Computed values

r2SCAN+rVV10 gives Sb4OSe4Te in Cm, No. 8 (remark: doubtful: it includes the strain energy of another functional's geometry) a formation energy of -0.33 eV per atom.
rSCAN gives AlGaO3 in R-3, No. 148 (+2.4% uniaxial strain along [0001]) a hole mass (harmonic mean over directions) of 1.704 m_e.
DFT (PBEsol) predicts that PtZrPb3S7 in I4mm, No. 107 has a lattice constant a of 4.680 Å, a lattice constant c of 25.58 Å, a density of 6.712 g/cm³ and a mean distance to the nearest neighbour of 2.495 Å.
DFT (PBEsol) predicts that Fe2BiScO6 in R3, No. 146 has a largest spin moment on one atom of 3.632 μB.
DFT (PBE) predicts that ordered RuPtGe0.5Si1.5 in Pm, No. 6 has a density of 10.54 g/cm³, a mean distance to the nearest neighbour of 2.440 Å, a lattice constant a of 5.713 Å, a lattice constant b of 3.208 Å, a lattice constant c of 6.442 Å and a β of the conventional cell of 90.21 °.
PET-OMAD-S (machine-learned potential) gives TiV4Mo in F-43m a lowest optical phonon at the zone centre (negative if imaginary) of 146.2 cm⁻¹.
DFT (LDA) predicts that rock salt zirconium mononitride in Fm-3m, No. 225 (+1.5% uniaxial strain along [001], other dimensions held) has a density of states within about 0.2 eV of the Fermi level of 0.333 states/eV per atom and a mean Fermi velocity of 10.13 10⁵ m/s.
rigid-ion Morse (force field) predicts that ordered Sn0.5Ge0.5O2 in P21/c, No. 14 has a volume of 10.6 Å³ per atom.
SevenNet-0 (machine-learned potential) gives Ga4SbP3As2 in Cm (+1% biaxial strain in the (001) plane) (remark: doubtful: it relaxed to a cell whose proportions differ from the given one's by over 8%) a volume of 23.4 Å³ per atom.
In the lab, Sr2CrReO6 (Fm-3m) shows a = 7.815 Å (powder, X-ray diffraction). DFT (PBEsol) gives cubic double perovskite strontium chromium rhenium oxide (remark: doubtful) a lattice constant a of 7.728 Å, a density of 7.333 g/cm³, a mean distance to the nearest neighbour of 2.078 Å, a shortest distance from Cr to its first shell of neighbours of 1.908 Å and a longest distance from Cr to its first shell of neighbours of 1.908 Å.
AM05 gives ordered Cs0.5Rb0.5I in P4/mmm, No. 123 a volume of 46.8 Å³ per atom.
MACE-MPA-0 (machine-learned potential) predicts that ordered Ga0.8In0.2N in R-3m, No. 166 has a bulk modulus of 196 GPa.
rev-vdW-DF2 predicts that AlB5As6 in Amm2, No. 38 (remark: doubtful) has a lattice constant a of 7.349 Å.
BLYP gives B2 CoAl in Pm-3m (at 2.5 GPa) a density of states within about 0.2 eV of the Fermi level of 0.463 states/eV per atom.
rev-vdW-DF2 gives Ni3Mn3AsP2 in P-6, No. 174 (+1.2% biaxial strain in the (0001) plane) a magnetic moment of 0.75 μB per atom.
In experiments on Bi (R-3m), the volume is 35.38 Å³/atom (diffraction). DFT (PBE) predicts that rhombohedral bismuth has a volume of 36.8 Å³ per atom.
vdW-DF-cx gives NbRbF3 in Pm-3m, No. 221 (at 12 GPa) a computed band gap of 0.00 eV.
GFN1-xTB (tight binding) predicts that ordered Hf0.25Ti0.25Zr0.5S2 in C222, No. 21 (+3% biaxial strain in the (100) plane) has an energy relative to the unstrained cell of 6.976 meV/atom and a mean in-plane stress, positive in tension of 1.591 GPa.
DFT (r2SCAN) predicts that B2NP in P3m1, No. 156 has a hole mass (harmonic mean over directions) of 0.311 m_e.
DFT (r2SCAN) predicts that MgCaS2 in P4/mmm, No. 123 (on the lattice of SrMgS2) has a computed smallest direct gap of 2.456 eV.
MACE-MPA-0+D3(BJ) (machine-learned potential) predicts that CuPt-ordered In0.5Ga0.5P (+1.5% biaxial strain in the (0001) plane) has a lowest optical phonon at the zone centre (negative if imaginary) of 66.72 cm⁻¹.
DFT (PBEsol) gives Hf9W4S in P63/mmc a volume of 19.3 Å³ per atom.
DFT (LDA) gives ordered ReSSe0.5Te0.5 in P3m1, No. 156 a density of states within about 0.4 eV of the Fermi level of 0.823 states/eV per atom, a spin polarisation near the Fermi level of 2.47 % and a largest spin moment on one atom of 0.110 μB.
revPBE gives GeSi5 in C2/m, No. 12 (+2% uniaxial strain along [010], other dimensions held) a computed smallest direct gap of 0.760 eV.